Calculated properties

crystal  symmetry  case  expt.  method  remark  result
MgSc₂ZrO₆  R3, rhombohedral  -  -  SCAN  -  theoretical bandgap energy 4.9 eV
Al₃BP₄  Amm2, orthorhombic  -  -  SCAN+rVV10  -  average volume per atom 18 Å3/atom
C₁₁H₁₂FIN₄O₃  P1, triclinic  under 1 GPa  C11H12FIN4O3 (P1) at ambient pressure: volume = 10.30 Å³/atom (293 K, diffraction)  MACE-MPA-0+D3(BJ) (machine-learned potential)  -  average volume per atom 10 Å3/atom
CeLi₂In  P4/mmm, tetragonal  +3% shear deformation between [001] and [100]  -  MS0  doubtful: the differences between the cells may be largely numerical noise or rounding  shear stress τ 1.140 GPa
AuNiSn₄  I-4m2, tetragonal  -  -  r²SCAN  -  E_form 0.1 eV atom⁻¹
WSn3S4Se4  Pm  -  -  rev-vdW-DF2  -  theoretical bandgap energy 0.0 eV
NiAuCo3In  P-6m2  -  -  r²SCAN  -  crystallographic density D_x 10.93 g/cm^3; mean nearest-neighbour distance 2.491 Å; lattice constant a 4.316 Å; c 5.156 Å; average distance from the Co site to its first coordination shell 2.744 Å
Pd₂CuGa  P4/mmm, tetragonal  -0.8% isotropic strain within the (001) plane  -  GGA-PBEsol  -  theoretical bandgap energy 0.0 eV
Hf2RhZn3  P4mm  -  -  GGA-PBEsol  -  optical reflectance for 589 nm light 56.74 %; RI at 589 nm 2.543; absorption index k at 589 nm 3.311; RI at 193 nm 1.054; absorption index k at 193 nm 2.296
Y3PdZn2  P4/mmm  -  -  HSE  doubtful: it includes the strain energy of another functional's geometry  E_form -0.6 eV atom⁻¹
Y3Pd3CdIn2  Amm2  -  -  r²SCAN  -  average volume per atom 22 Å3/atom
VCr  Imma, orthorhombic  -  -  HSE03  -  density of electronic states g(E) within roughly 0.2 eV on either side of the Fermi level 0.543 states/eV per atom; ⟨v_F⟩ 5.344 10⁵ m/s; Voigt–Reuss–Hill shear modulus 90.09 GPa; aggregate Young's modulus Y (VRH) 240.8 GPa; Poisson's ratio (Hill) 0.337; longitudinal wave velocity of the polycrystalline aggregate 7.166 km s⁻¹
SnAs₂Se₂Te₂  I-4m2, tetragonal  fixed SnSb₂Se₂Te₂ cell  -  r²SCAN  doubtful  density of electronic states g(E) within roughly 0.2 eV on either side of the Fermi level 0.402 states/eV per atom
Sr₂UMgO₆  Fm-3m, cubic  -  -  GGA-PBEsol  -  elastic modulus C44 54.65 GPa; Poisson's ratio (Hill) 0.290; longitudinal wave velocity of the polycrystalline aggregate 5.546 km s⁻¹; polycrystalline transverse sound velocity 3.013 km s⁻¹; Debye temperature derived from elastic moduli 417.8 K
Fe₇Ni₉  I4/mmm, tetragonal  -  -  GGA-PBEsol  not the ground state; doubtful: it relaxed to a cell whose proportions differ from the given one's by over 8%  theoretical bandgap energy 0.0 eV
TaTi₃C₂Al₂  Pmm2, orthorhombic  -  -  PET-OMat-S (machine-learned potential)  -  E_form -0.2 eV atom⁻¹
C10H10Cl2HgN6O2  P-1  -  -  rVV10  without LO-TO splitting  ω_max(Γ) 3431 cm-1
KLaSn₂O₆  P4/mmm, tetragonal  +2.4% uniaxial strain parallel to [100]  -  GGA-PBEsol  -  theoretical E_g^dir 1.870 eV
YCu₄Al₂  I4/mmm, tetragonal  -3.6% isotropic strain within the (001) plane  -  GAM  -  theoretical bandgap energy 0.0 eV
Ta₃Co₂  I4/mmm, tetragonal  -  -  MACE-MPA-0 (machine-learned potential)  -  Voigt–Reuss–Hill shear modulus 69.05 GPa; aggregate Young's modulus Y (VRH) 185.7 GPa; elastic modulus C11 292.5 GPa; elastic modulus C12 189.6 GPa; elastic modulus C13 145.7 GPa; elastic modulus C33 261.4 GPa
BaCaScNbO₆  R3, rhombohedral  -  -  SevenNet-0 (machine-learned potential)  -  elastic modulus C44 62.47 GPa; Poisson's ratio (Hill) 0.279; longitudinal wave velocity of the polycrystalline aggregate 6.724 km s⁻¹; polycrystalline transverse sound velocity 3.723 km s⁻¹; Debye temperature derived from elastic moduli 515.1 K
ordered Cd₀.₅Hg₀.₅S₀.₅Se₀.₅  P3m1, trigonal  -0.8% isotropic strain within the (0001) plane  -  MACE-MPA-0 (machine-learned potential)  without LO-TO splitting  ω_max(Γ) 226 cm-1
ordered Hg₀.₄Cd₀.₆Se₀.₈Te₀.₂  Imm2, orthorhombic  +1% isotropic strain within the (100) plane  -  GGA-PBEsol  -  average volume per atom 30 Å3/atom
Mg4CdSnS6  P2/m  -  -  MS-PBEl  doubtful: it includes the strain energy of another functional's geometry  E_form -1.1 eV atom⁻¹